DFT (PBE) run on orthorhombic tridymite (SiO2) (space group C2221) finished: cell length a = 5.033 Å, unit-cell edge length b = 8.904 Å, c lattice constant = 8.413 Å, volumetric mass density = 2.117 g/cm³, average nearest-neighbor distance = 1.631 Å, shortest interatomic contact = 1.625 Å [experiment: a = 5.034, b = 8.755, c = 8.212 Å (diffraction, on the paper's own axes), density = 2.26 g/cm³ (α-tridymite)]